First-principles data

Crystal & Space group & Case & Theory & Result & measured \\
\hline
triclinic HgLiB$_{3}$O$_{6}$ & P$\bar{1}$, no. 2 & - & a learned potential, on a structure that the potential relaxed and DFT didn't & volume of the MLFF-optimized structure without DFT optimization 12.60 A^3/atom; MLIP formation energy (MLIP-relaxed structure, no DFT relaxation) -2.248 eV per atom; ML-potential decomposition energy (negative if stable, structure relaxed by the potential and not by DFT) 68 meV atom⁻¹ & - \\
tetragonal BiLiOI$_{2}$ & P4/nmm, no. 129 & - & r²SCAN, averaged at 300 K & average effective mass of holes 0.77 m₀ & - \\
orthorhombic MoPbSr$_{2}$O$_{6}$ & Cmc2$_{1}$, no. 36 & - & DFT-r2SCAN & ΔH$_{f}$ -2.4 eV per atom & - \\
orthorhombic GaRuCoY$_{2}$ & Imm2, no. 44 & - & DFT-PBEsol & volumetric mass density 7.30 g/cc; total density of states (TDOS) at E$_{F}$ 0.61 per eV per atom & - \\
trigonal CdSrAsH & P3m1, no. 156 & - & DFT-r2SCAN & optical dielectric constant 8.76; minimum optical phonon frequency at q = 0 98 cm⁻¹; highest optical phonon frequency for q → 0 including the nonanalytic term 1236 cm⁻¹; mean infrared-active phonon frequency 130 cm⁻¹ & - \\
orthorhombic HfNI & Pmmn, no. 59 & - & DD-r²SCANH with spin-orbit coupling & difference between the lowest direct and fundamental band gaps (E$_{dir}$ − E$_{g}$) in DD-r2SCANH 0.00 eV & - \\
Heusler AlTiRu$_{2}$ & - & - & anisotropic Eliashberg theory in PBEsol & critical temperature within the anisotropic Migdal–Eliashberg formalism 1.8 K & - \\
orthorhombic La$_{3}$O$_{6}$B & Pmn2$_{1}$, no. 31 & - & DFT-r2SCAN & ΔH$_{f}$ -3.4 eV per atom & - \\
orthorhombic ScLi$_{5}$Cl$_{8}$ & Cmmm, no. 65 & - & DFT-r2SCAN & magnetization M 0.0 μB/atom & - \\
Ti2Sn & Pnma & no spin & DFT-r2SCAN & V/N 18 A^3/atom & Ti2Sn (P63/mmc): volume 17.81 Å³/atom (diffraction) \\
CaC2-type BaC$_{2}$ & - & - & DFT-HSE06 & calculated direct band gap 3.48 eV; volumetric mass density 3.88 g/cc; formation energy ΔE$_{cp}$ relative to the most competing phases 106 meV atom⁻¹ & density 3.895 g/cm³ (tetragonal, X-ray) \\
cubic YBa$_{2}$AsO$_{6}$ & Fm$\bar{3}$m, no. 225 & - & DFT-HSE06 & calculated direct band gap 5.42 eV & - \\
cubic AcAt & Fm$\bar{3}$m, no. 225 & - & the learned potential PET-MAD, at its own relaxed structure and not DFT's & volume after relaxation with a machine learning potential 42.84 A^3/atom; ML-potential energy of formation for structures optimised with the same potential -0.628 eV per atom & - \\
cubic Zn$_{2}$OsH$_{6}$ & Fm$\bar{3}$m, no. 225 & - & r²SCAN+rVV10 & magnetization M 0.0 μB/atom & - \\
Sc4AgC2I & P-6m2 & - & DFT-PBEsol & V/N 17 A^3/atom & - \\
double perovskite BiYBa$_{2}$O$_{6}$ & Fm$\bar{3}$m, no. 225 & - & DFT-r2SCAN & highest hole effective mass in any crystal direction 2.20 m₀; energy separation between the highest and second-highest valence bands at the VBM k-point 0.00 eV; smallest splitting between the lowest and next conduction bands near the conduction band minimum 2.33 eV; smallest energy separation to the next band among states near the valence band maximum 0.00 eV & - \\